crystal, symmetry, case, functional, remark, result, expt.
Mo1 S4 Ta1, Pm, "two-dimensional (2D) nanosheet, 2L", LDA, -, vacuum work function 6.2 eV, -
Ag1 Cl6 Cs2 Y1, Fm-3m, -, PBEsol, -, unit-cell edge length a 10.57 Å, a = 10.698 Å (cubic elpasolite (K2NaAlF6 type))
C4 Nb1 Ti3, Pmmm, -, RPBE, doubtful: it includes the strain energy of another functional's geometry, E_form -0.8 eV/atom, -
Ti2HfCN2, Immm, "(010) surface, 6.6 Å film", r2SCAN, -, vacuum work function 2.8 eV, -
geikielite (magnesium metatitanate), -, "(0001) facet, 18.5 Å slab", LDA, -, E_vac − E_CBM 2.5 eV, -
Au2 Ba1 O4 Pb1, C2/m, "(010) facet, 3.8 Å slab", r2SCAN, -, E_vac − E_CBM 4.8 eV, -
Cd1 Hg3 S1 Te3, R3m, -, PBEsol, -, unit-cell edge length a 8.965 Å; c lattice constant 11.06 Å; crystal density 7.308 g/cm^3; mean distance to the closest neighbouring atom 2.666 Å; mean separation ⟨d⟩ between sulfur and its 4 closest neighbors 2.598 Å, -
AlCu, -, "(100) film, about 11 Å thick, with Ti for the outermost Al", LDA, -, mean density of states in a window of roughly ±0.2 eV centred on EF 0.956 states/eV per atom; largest atomic spin magnetic moment 0.000 Bohr magnetons, -
ordered Sn0.125Ge0.625Si0.25, P3m1, "tin-site thallium, site fraction 1/4", PBEsol, -, mean density of states in a window of roughly ±0.4 eV centred on EF 0.108 states/eV per atom, -
ordered PbTe0.5S0.5, R-3m, "sulfur-site chlorine, site fraction 1/7", LDA, doubtful: it includes the strain energy of another functional's geometry, substitutional energy -0.2 eV, -
Cu4OSe, P-43m, "(110) surface, 13.2 Å film", HSE06, -, valence band maximum below the vacuum level 5.9 eV, -
D019 Fe3Ga, -, -, PBEsol, -, mean atomic volume 12 Å³/atom, Fe3Ga (Pm-3m): volume = 12.45 Å³/atom (diffraction)